Simulation summary

vdW-DF2 gives the zinc arsenide Zn3As2 in R-3c a volume per atom of 21.6 Å^3/atom. As measured, Zn3As2 (Pn-3m) has a volume of 19.61 Å³/atom (diffraction). TASK predicts that the barium manganese oxide Ba3MnO4 in R-3c has a magnetic moment of 0.63 Bohr magnetons per atom. PBEsol predicts that intermetallic CrAg3 in Pm-3m has a lowest ω_opt(Γ) (< 0 if imaginary) of 116.5 cm⁻¹. PBEsol predicts that IrCoGa2 in P4/mmm has a heat of formation of -0.37 eV/atom.